First-principles data

We ran MACE-MPA-0 (machine-learned potential) on Li₂NbBiO₆ (R3, #146) and found that its bulk elastic modulus is 75 GPa. When Mg₃PdNi₈ (P-4m2, #115) is calculated with EAM (force field), the bulk elastic modulus is 133 GPa. When InAl₂P₃ (Imm2, #44) (constrained to the InAl₂As₃ lattice) is calculated with PBE, the bulk elastic modulus is 43 GPa. We ran EAM (force field) on Fe₆CoNi (P4/mmm, #123) and found that its bulk elastic modulus is 169 GPa. We ran MACE-MPA-0 (machine-learned potential) on ordered Ta₀.₅Nb₀.₅W (P2/m, #10) and found that its bulk elastic modulus is 288 GPa. We ran PBEsol on ordered Mg₀.₅Zn₀.₅Se (Pmn2₁, #31) and found that its bulk elastic modulus is 56 GPa. We ran PBE on HgBe₂SeTe₂ (I-4m2, #119) and found that its bulk elastic modulus is 52 GPa. We ran PET-OMAD-S (machine-learned potential) on Au₂In₃Sn (R3m, #160) and found that its bulk elastic modulus is 68 GPa. We ran LDA on ZnPbO₂ (P4mm, #99) and found that its bulk elastic modulus is 48 GPa. We ran PET-OMat-S (machine-learned potential) on ZnCo6P4 (P-6m2) and found that its bulk elastic modulus is 201 GPa. When GaAlO₃ (Pm-3m, #221) is calculated with r²SCAN, the bulk elastic modulus is 194 GPa. When ZrSiS (zirconium silicon sulfide) (P4/nmm, #129) is calculated with LDA, the bulk elastic modulus is 149 GPa. In experiments on it, the bulk modulus is 141 GPa (tetragonal PbFCl-type, high-pressure synchrotron XRD). We ran MACE-MPA-0 (machine-learned potential) on ordered IrGe₀.₂₅Si₀.₇₅ (R3, #146) and found that its bulk elastic modulus is 272 GPa. We ran PET-OMat-S (machine-learned potential) on BiAlS₃ (P2₁/m, #11) and found that its bulk elastic modulus is 41 GPa. We ran PET-MAD-S 1.6 (machine-learned potential) on CuSnAl (Fmmm) and found that its bulk elastic modulus is 87 GPa. When Ca₃Ag₃PBi₂ (P-6, #174) is calculated with LDA, the bulk elastic modulus is 67 GPa. When ordered GaP₀.₅As₀.₅ (P-4m2, #115) (constrained to the In₂PAs lattice) is calculated with PBEsol, the bulk elastic modulus is 25 GPa. When NbAs (niobium arsenide) (I4₁md, #109) is calculated with PBE, the bulk elastic modulus is 163 GPa. In experiments on it, the bulk modulus is 180 GPa (tetragonal, high-pressure XRD). When tetragonal zirconium dioxide is calculated with SevenNet-l3i5 (machine-learned potential), the bulk elastic modulus is 159 GPa. Experimentally, ZrO2 (phase not stated) has a bulk modulus of 212 GPa. When Ca3Au3SbPAs (P-6) is calculated with MACE-MPA-0 (machine-learned potential), the bulk elastic modulus is 61 GPa. When NaAu₇O₄ (C2/m, #12) is calculated with SevenNet-l3i5 (machine-learned potential), the bulk elastic modulus is 64 GPa. When CsCl-type AuMg is calculated with rVV10, the bulk elastic modulus is 81 GPa. We ran vdW-DF on HgTaO3 (Pm-3m) and found that its bulk elastic modulus is 194 GPa. When ordered In₀.₅Al₀.₅Bi (P3m1, #156) is calculated with SevenNet-l3i5 (machine-learned potential), the bulk elastic modulus is 33 GPa.